Simulation summary

Within r²SCAN+D3(BJ), LiH3N3C3Se3Cl [R3m] (under an applied pressure of 8 GPa) is found to have a volume of 14.2 Å3/atom.
Cr3W [Immm] was studied in PBEsol, where its volume equals 12.4 Å3/atom.
In3AlP3As [Amm2] was studied in BEEF-vdW, where its volume equals 25.9 Å3/atom.
Within PBEsol, Ag4Nb [R-3m] is found to have a volume of 16.8 Å3/atom.
barium carbide [C2/c] was studied in r²SCAN, where its volume equals 23.3 Å3/atom.
Within PET-MAD-S 1.6 (machine-learned potential), Ag4CaMg2Sr [Pmm2] (biaxial ε∥ = +2.4%, (010) plane) is found to have a volume of 25.3 Å3/atom.
Al3As5Ga4Sb2 [Imm2] was studied in PET-OMAD-S (machine-learned potential), where its volume equals 24.4 Å3/atom.
Ge2HfN8Si3 [Cc] was studied in r²SCAN, where its volume equals 12.1 Å3/atom.
Hf3N8Si3 [R3] (biaxial ε∥ = +4.5%, (0001) plane) was studied in PET-OMAD-S (machine-learned potential), where its volume equals 12.3 Å3/atom.
Within r²SCAN+D3(BJ), C13H9NSe [P212121] (at 4 GPa) is found to have a volume of 8.7 Å3/atom. In experiments on C13H9NSe (P212121) at ambient pressure, the volume is 10.91 Å³/atom (163 K, diffraction).
Sn3C4 [C2/m] was studied in PBEsol, where its volume equals 14.5 Å3/atom.
HfIn3Rh8 [P3m1] was studied in PBEsol, where its volume equals 16.0 Å3/atom.
Within HSE06, Ga2NP [Pmn21] is found to have a volume of 15.3 Å3/atom.
Within WC, HgPb2Se2Te [Cm] is found to have a volume of 28.9 Å3/atom.
Within AM05, LaPbRu [P4/nmm] is found to have a volume of 25.2 Å3/atom.
Hf6TaZr [Amm2] was studied in PBEsol, where its volume equals 21.2 Å3/atom.
Within r²SCAN, Pd5V [Cmmm] (biaxial ε∥ = -1.6%, (100) plane) is found to have a volume of 14.5 Å3/atom.
Y2ScInN [P4/mmm] was studied in BEEF-vdW, where its volume equals 21.0 Å3/atom.
Within PBEsol, Se4V5 [I4/m] is found to have a volume of 15.4 Å3/atom.
Within MS1, layered perovskite distrontium ruthenate [I4/mmm] (under an applied pressure of 10 GPa) is found to have a volume of 13.0 Å3/atom. In experiments on Sr2RuO4 (I4/mmm) at ambient pressure, the volume is 13.63 Å³/atom (295 K, diffraction).
Within PBEsol, C3CrNb3 [R3m] (biaxial ε∥ = +0.75%, (0001) plane) is found to have a volume of 11.4 Å3/atom.
Pb4SnSe5 [R-3m] was studied in GFN1-xTB (tight binding), where its volume equals 25.2 Å3/atom.
Within MACE-MPA-0+D3(BJ) (machine-learned potential), C5H5N3O [P-1] (under an applied pressure of 2 GPa) is found to have a volume of 9.0 Å3/atom. When C5H5N3O (P-1) at ambient pressure is measured, the volume is 9.55 Å³/atom (10 K, diffraction).
Within r²SCAN, As4Hg2SiSn [I-42m] is found to have a volume of 26.3 Å3/atom.
CdCu2HfSe2Te2 [Fmm2] was studied in PET-MAD-S 1.6 (machine-learned potential), where its volume equals 27.0 Å3/atom.
Al2C4Ti3W3 [P3m1] was studied in MACE-MPA-0 (machine-learned potential), where its volume equals 12.2 Å3/atom.
Within r²SCAN+rVV10, MoPtS6V [Cm] (under an applied pressure of 2 GPa) is found to have a volume of 17.1 Å3/atom.
Within r²SCAN, Co3Ge3NiSi [R3] (biaxial ε∥ = -1.6%, (10-10) plane) is found to have a volume of 11.5 Å3/atom.
Within PET-MAD-S 1.6 (machine-learned potential), Ba2Ge4NiPtRu2 [P-4m2] is found to have a volume of 21.6 Å3/atom.
Within rev-vdW-DF2, Br7STa3 [Cm] (under uniaxial strain of +1.5% in the [010] direction) is found to have a volume of 25.2 Å3/atom.
Within MACE-MPA-0 (machine-learned potential), Fe3Co [Immm] is found to have a volume of 11.8 Å3/atom.
AuCd4 [I4/m] was studied in SevenNet-l3i5 (machine-learned potential), where its volume equals 20.9 Å3/atom.